MoSSe (space group P63mc) (-0.8% uniaxial strain along [1-100]) was studied in HSE06@PBE, where its calculated smallest direct gap equals 2.242 eV.

Ba2SnO4 (space group I4/mmm) was studied in CHGNet 0.3.0 (machine-learned potential), where its volume equals 17 Å³ per atom. In the lab, Ba2SnO4 (I4/mmm) shows a volume of 16.17 Å³/atom (diffraction).

Within MACE-MPA-0+D3(BJ) (machine-learned potential), skutterudite iridium triantimonide (ε = +1.6% along [111], all other strain components zero) is found to have an energy relative to the unstrained cell of 4.037 meV/atom and a uniaxial stress, positive in tension of 3.161 GPa.

Within GGA-PBEsol, orthorhombic NbSi3C2Ge2 (space group Amm2) (at 10 GPa) is found to have a lattice constant a of 3.586 Å, a lattice constant b of 5.959 Å, a lattice constant c of 10.90 Å, a density of 4.941 g/cm³ and a mean distance to the nearest neighbour of 1.993 Å.

Within revPBE, orthorhombic SrY2CoO5 (strontium yttrium cobalt oxide) (space group Immm) (magnetic ordering: ferromagnetic) (remark: doubtful: it includes the strain energy of another functional's geometry) is found to have an energy of formation of -2.5 eV per atom.

rutile (titanium dioxide) ((001) in-plane biaxial strain of +1%) was studied in r²SCAN, where its calculated smallest direct gap equals 2.232 eV. When unstrained TiO2 (rutile, P42/mnm) is measured, the smallest direct gap is 3.2 eV.

tetragonal InH2F (space group P4/mmm) was studied in SevenNet-0 (machine-learned potential), where its volume equals 15 Å³ per atom.

Within GGA-PBE, YSc2InN4 (space group I-4m2) (+1% biaxial strain in the (001) plane) is found to have a calculated band gap of 0.8 eV.